HSE06 run on CoTeO4 (P2/m) finished: calculated minimum direct energy gap = 2.28 eV, calculated band gap in the presence of spin-orbit coupling = 2.28 eV [expt.: CoTeO4 (dirutile-type monoclinic, P21/c): band gap = 2.42 eV (optical absorption spectroscopy)]
HSE06 run on tungsten pentachloride (C2/m) finished: calculated minimum direct energy gap = 1.41 eV